First-principles data

Calculations on B2 ScRh (space group Pm-3m) with HSE yield an a-axis length of 3.206 Å. Experiment gives it a = 3.206 Å (experimental lattice constant quoted from earlier work).
With revPBE+D3, we obtain for Mn4Nb2O9 (space group P-3c1) (remark: D3 may have made this false) an a-axis length of 5.299 Å and a lattice parameter c of 14.276 Å. Experiment gives it a = 5.326, c = 14.307 Å (synchrotron powder X-ray diffraction).